Computed values

With r2SCAN, we obtain for Ca2AuGa intermetallic (Fm-3m) (remark: without LO-TO splitting) a top optical phonon of 201 cm-1.
With PBEsol, we obtain for NbRh intermetallic (P2/m) (at p = 9 GPa) (remark: without LO-TO splitting) a top optical phonon of 235 cm-1.
Calculations on CaPtTe (calcium platinum telluride) (I4_1md) with r2SCAN (remark: without LO-TO splitting) yield a top optical phonon of 194 cm-1.
With HSE06, we obtain for SrVF6 (R-3m) (remark: doubtful: the cells may differ in a second way, such as a distortion that only some of them made, so their differences needn't come from the stated change; without LO-TO splitting) a top optical phonon of 644 cm-1.
With PBEsol, we obtain for scheelite-type YVO4 (remark: without LO-TO splitting) a top optical phonon of 830 cm-1. When YVO4 (I41/a) is measured, the highest zone-centre phonon is 829.4 cm⁻¹ (Raman scattering).
Calculations on ZnRh2 intermetallic (Fd-3m) with PBEsol (remark: without LO-TO splitting) yield a top optical phonon of 377 cm-1.
Calculations on Ga2AlB3N2P4 (Cm) (biaxially strained by +1.5% in the (001) plane) with PET-OMAD-S (machine-learned potential) (remark: without LO-TO splitting) yield a top optical phonon of 882 cm-1.
With PET-OMat-S+D3(BJ) (machine-learned potential), we obtain for Sn3Pt2S8Se2 (P3m1) (-1% uniaxial strain along [11-20]) (remark: without LO-TO splitting) a top optical phonon of 349 cm-1.
Calculations on cubic perovskite CsYbCl3 (Pm-3m) with PBEsol (remark: without LO-TO splitting) yield a top optical phonon of 242 cm-1.
With PBEsol, we obtain for EuMnCoP2 (europium manganese cobalt phosphide) (I-4m2) (remark: without LO-TO splitting) a top optical phonon of 435 cm-1.
Calculations on SrPbSO6 (P312) (fixed CaPbSO6 cell) with HISS+SOC (remark: without LO-TO splitting) yield a top optical phonon of 840 cm-1.
With HSE06, we obtain for ZnLa3O (zinc lanthanum oxide) (Pm-3m) (fixed MgLa3O cell) (remark: without LO-TO splitting) a top optical phonon of 322 cm-1.
Calculations on Ba2GeSe4 (P21/m) with PET-OMat-S (machine-learned potential) (remark: without LO-TO splitting) yield a top optical phonon of 275 cm-1.
With SevenNet-0 (machine-learned potential), we obtain for SrPb3Ga4O10 (strontium lead gallium oxide) (P1) (remark: without LO-TO splitting) a top optical phonon of 709 cm-1.
Calculations on ordered TaGe0.25Sn0.75 (Cm) with r2SCAN (remark: without LO-TO splitting) yield a top optical phonon of 204 cm-1.
Calculations on Ta2Fe intermetallic (P-3m1) (at p = 2.5 GPa) with HSEsol (remark: without LO-TO splitting) yield a top optical phonon of 258 cm-1.
With GFN1-xTB (tight binding), we obtain for In7As5Sb2 (I-4m2) (remark: without LO-TO splitting) a top optical phonon of 232 cm-1.
With r2SCAN, we obtain for CuInSiS4 (I-4) (biaxially strained by +0.5% in the (001) plane) (remark: without LO-TO splitting) a top optical phonon of 521 cm-1.
With LDA, we obtain for CsLaHgBr6 (cesium lanthanum mercury bromide) (P312) (at p = 1 GPa) (remark: without LO-TO splitting) a top optical phonon of 181 cm-1.
With PBEsol, we obtain for TlAlS2 (thallium aluminum sulfide) (C2/c) (remark: without LO-TO splitting) a top optical phonon of 486 cm-1.
With HSE06, we obtain for quaternary Heusler MnCoNiSn (F-43m) (biaxially strained by -1% in the (001) plane) (remark: without LO-TO splitting) a top optical phonon of 235 cm-1.
Calculations on AgHg2BSe4 (I-4) (biaxially strained by -1.6% in the (001) plane) with optPBE-vdW (remark: without LO-TO splitting) yield a top optical phonon of 508 cm-1.
With PBEsol, we obtain for Ti4Ta4SiGe3 (Amm2) (biaxially strained by +1.2% in the (100) plane) (remark: without LO-TO splitting) a top optical phonon of 355 cm-1.
Calculations on V7Cr intermetallic (I4/mmm) with PET-MAD-S 1.6 (machine-learned potential) (remark: without LO-TO splitting) yield a top optical phonon of 260 cm-1.
Calculations on BaBi2O4 (barium bismuth oxide) (Cmcm) with r2SCAN (remark: without LO-TO splitting) yield a top optical phonon of 515 cm-1.
Calculations on SiC (C2/m) (-3.6% strain applied along the [100] axis) with GFN1-xTB (tight binding) (remark: without LO-TO splitting) yield a top optical phonon of 913 cm-1. In the lab, unstrained SiC (3-layer polytype, F-43m) shows a highest zone-centre phonon of 795 cm⁻¹ (Raman).
Calculations on RbCl2 (rubidium chloride) (I4/mmm) (fixed CsCl2 cell) with PBEsol (remark: without LO-TO splitting) yield a top optical phonon of 366 cm-1.
Calculations on CaAgSeCl (R-3m) with rVV10 (remark: without LO-TO splitting) yield a top optical phonon of 243 cm-1.
Calculations on YRuSi (P4/nmm) with PBEsol (remark: without LO-TO splitting) yield a top optical phonon of 356 cm-1.
Calculations on Li3SbS3Te (R3m) with r2SCAN (remark: without LO-TO splitting) yield a top optical phonon of 419 cm-1.
With PET-MAD-S 1.6 (machine-learned potential), we obtain for Ta2WRu3 intermetallic (Amm2) (remark: without LO-TO splitting) a top optical phonon of 238 cm-1.
Calculations on Sr2TiNbO6 (I4/m) with MACE-MPA-0 (machine-learned potential) (remark: without LO-TO splitting) yield a top optical phonon of 704 cm-1.